DFT results

* SiGe [R-3m], +1% biaxial strain in the (11-20) plane: HSE06 computed minimum vertical band gap 1.324 eV
* Hf2N2Se [P-3m1]: HSE06 computed minimum vertical band gap 2.831 eV
* ordered Hf0.5Zr0.5GeO4 [Cm], at 15 GPa: HSE06 computed minimum vertical band gap 6.083 eV
* Rb2Sc2F4Br3Cl [I4mm], -4.5% biaxial strain in the (001) plane: LDA computed minimum vertical band gap 3.446 eV
* LuInOSe2 [P4/nmm]: r2SCAN+D3(BJ)-ATM computed minimum vertical band gap 1.031 eV
* Cd2SiS4 [I-42m], +2% uniaxial strain along [100]: HSE06 computed minimum vertical band gap 3.572 eV
* AgAlSnS4 [I-4]: LDA computed minimum vertical band gap 1.557 eV
* Cs2H2FCl3 [Fmm2], +2.4% uniaxial strain along [100]: LDA computed minimum vertical band gap 4.722 eV
* ZnO (zinc(II) oxide), -1.5% biaxial strain in the (10-10) plane: LDA computed minimum vertical band gap 0.742 eV; vs expt.: unstrained ZnO (P63mc): band gap = 3.4 eV (0 K)
* RbBTiO4 [F-43m]: SCAN computed minimum vertical band gap 4.661 eV
* ordered Cs0.5Rb0.5MgP [P4mm]: r2SCAN computed minimum vertical band gap 1.981 eV
* SrGeNb2O8 [C2/m], -1% biaxial strain in the (001) plane: HSE06 computed minimum vertical band gap 5.903 eV, E(ε) − E(0) 1.249 meV atom⁻¹, average in-plane stress (tensile positive) -1.300 GPa
* InAl2N3 [Imm2], +2.4% biaxial strain in the (001) plane: revPBE0 computed minimum vertical band gap 3.683 eV
* LaAlTe2 [Pm]: r2SCAN computed minimum vertical band gap 0.767 eV
* CdTe (cadmium telluride), at 1 GPa: DD-r2SCANH computed minimum vertical band gap 1.746 eV; vs expt.: CdTe (cubic, F-43m) at ambient pressure: band gap = 1.45 eV
* RbO2Cl [Cmcm], +0.5% biaxial strain in the (001) plane: HSE06 computed minimum vertical band gap 4.706 eV
* LuBiO3 [R-3], on the lattice of LaBiO3: HSE06 computed minimum vertical band gap 4.313 eV
* ordered Mg0.25Hg0.25Zn0.5Se [P-4m2], -3% biaxial strain in the (001) plane: r2SCAN+SOC computed minimum vertical band gap 1.087 eV
* ordered K0.5Na0.5TlCl2 [P2/m], on the lattice of KNaTl2Br4: mBEEF computed minimum vertical band gap 4.079 eV
* ScSbO3 [C2/m]: mBJ computed minimum vertical band gap 3.604 eV
* Al2B3N5 [R3m], -0.75% biaxial strain in the (0001) plane: r2SCAN+D3(BJ) computed minimum vertical band gap 4.316 eV
* SrAu2Te2 [I4/mmm]: HSE03 computed minimum vertical band gap 0.258 eV
* scheelite-type yttrium orthovanadate [I4_1/a], +1% uniaxial strain along [001]: LDA computed minimum vertical band gap 2.738 eV; vs expt.: unstrained YVO4 (zircon, I41/amd): band gap = 3.8 eV (single crystal, optical absorption and reflectance)
* SrAgO2 [C2/m], +2.4% uniaxial strain along [001]: SOGGA11-X computed minimum vertical band gap 3.426 eV
* Hf2ZrS4Se2 [P3m1]: LDA computed minimum vertical band gap 1.168 eV
* B3P2Sb [P3m1], +0.5% biaxial strain in the (0001) plane: LDA computed minimum vertical band gap 1.548 eV
* ordered Ga0.25In0.75P0.25As0.75 [Cm]: HSE06 computed minimum vertical band gap 0.607 eV
* half-Heusler ZrIrSb: SCAN computed minimum vertical band gap 1.903 eV; vs expt.: smallest direct gap = 1.9 eV (powder, diffuse reflectance)
* TiMo2SiC4 [P3m1]: HSE06 (remark: doubtful) computed minimum vertical band gap 0.585 eV
* Li3TaO4 (lithium orthotantalate) [C2/m], +1% biaxial strain in the (001) plane: DSH computed minimum vertical band gap 5.709 eV; vs expt.: unstrained Li3TaO4 (alloy, Fm-3m): smallest direct gap = 4.95 eV (diffuse reflectance)
* HfTi2S6 [P-31m], -1% biaxial strain in the (0001) plane: HLE16 computed minimum vertical band gap 0.754 eV
* Ca4AsP11 [P1], -1% biaxial strain in the (100) plane: DSH computed minimum vertical band gap 2.153 eV